Simulation summary

PBE+D3(BJ) predicts that NbS₃TeW (space group P3m1) (+2.4% biaxial strain in the (0001) plane, other dimensions held) has a computed electronic band gap of 0.0 eV.
When AlGaO3 (alloy, R-3c) is measured, the band gap is 6.45 eV (film, XPS energy-loss onset). mBJ gives AlGaO₃ (space group Cm) a computed electronic band gap of 5.0 eV.
Experiment gives Mg0.5Zn0.5O (alloy) a band gap of 4.5 eV (film). DFT (PBE) gives MgO₂Zn (space group P3m1) a computed electronic band gap of 1.4 eV.
Experimentally, Ga0.5In0.5As (alloy, F-43m) has a band gap of 0.72 eV (polycrystal, 300 K, direct, n = 5e16 to 2.5e18 cm-3, photoconductivity). PBE0 predicts that CuPt-ordered As₂GaIn (space group R3m) (+3.6% biaxial strain in the (0001) plane) (remark: doubtful: the run may have ended in a false, metastable or unconverged electronic or spin state) has a computed electronic band gap of 0.9 eV.
HSE06@PBE predicts that Mo₂SeTe₃ (space group P3m1) (P3m1 order with 20% unlike pairs) has a computed electronic band gap of 1.0 eV.
GW (G₀W₀@PBE) predicts that BaO₆PbSn₂ (space group P4/mmm) has a computed electronic band gap of 2.5 eV.
r2SCANh predicts that Si5Ge3 (space group P-43m) (-1.5% uniaxial strain along [110]) has a computed electronic band gap of 1.0 eV.
DFT-LDA predicts that GeIr₈Si₇ (space group Cm) has a computed electronic band gap of 0.0 eV.
HSE06 hybrid DFT predicts that aluminum tantalate (AlTaO₄) (space group Pbcn) has a computed electronic band gap of 4.9 eV.
Experimentally, unstrained AsGa2P (alloy, F-43m) has a band gap of 2.0 eV (300 K). DFT (PBE) predicts that CuPt-ordered AsGa₂P (-2% uniaxial strain along [11-20]) has a computed electronic band gap of 0.7 eV.
GW (G₀W₀@PBE) predicts that rhombohedral potassium hexafluoroarsenate (space group R3̄) has a computed electronic band gap of 9.7 eV.
DFT-LDA predicts that K₂NbO₆Sb (space group Pmm2) (-1% biaxial strain in the (100) plane) has a computed electronic band gap of 0.5 eV.
Experiment gives ZnSe (F-43m) a band gap of 2.6 eV (0 K). PBEsol+D3(BJ) predicts that zinc blende ZnSe has a computed electronic band gap of 1.5 eV.
PBE+D3 gives BrKO₃ (space group R3m) (-1% biaxial strain in the (0001) plane) a computed electronic band gap of 3.5 eV.
DFT (PBE) gives CdSeTeZn (space group Pmm2) (+2% biaxial strain in the (001) plane, other dimensions held) a computed electronic band gap of 0.7 eV.
r2SCANh gives BiIn₃O₆ (space group R3) a computed electronic band gap of 2.8 eV.
HSE06@PBE gives C₂HfSi (space group P6₃mc) (+1.6% biaxial strain in the (0001) plane, other dimensions held) a computed electronic band gap of 1.9 eV.
DFT (PBEsol) gives Fe₅Pt (space group Cmmm) a computed electronic band gap of 0.0 eV.
DFT (PBEsol) predicts that Ni₄Rh (space group R3̄m) has a computed electronic band gap of 0.0 eV.
PBE0@PBE gives CdHgS₂ (space group P4̄m2) (-1% uniaxial strain along [110]) a computed electronic band gap of 1.8 eV.
HSEsol gives MnO₆PtSr₂ (space group P4/mmm) a computed electronic band gap of 0.0 eV.
PBE0 predicts that Al₂Mg₃N₄ (space group C2/c) (+3% uniaxial strain along [001]) has a computed electronic band gap of 4.5 eV.
Experiment gives MgF2 (P42/mnm) at ambient pressure a band gap of 12.0 eV. GW (G₀W₀@PBEsol) gives MgF2 (space group Pa-3) (at 5 GPa) a computed electronic band gap of 11.6 eV.
As measured, WS2 (P63/mmc) at ambient pressure has a band gap of 1.3 eV (approximate). HSE06 hybrid DFT gives tungsten disulfide (WS₂) (space group P6₃/mmc) (at 1 GPa) a computed electronic band gap of 1.3 eV.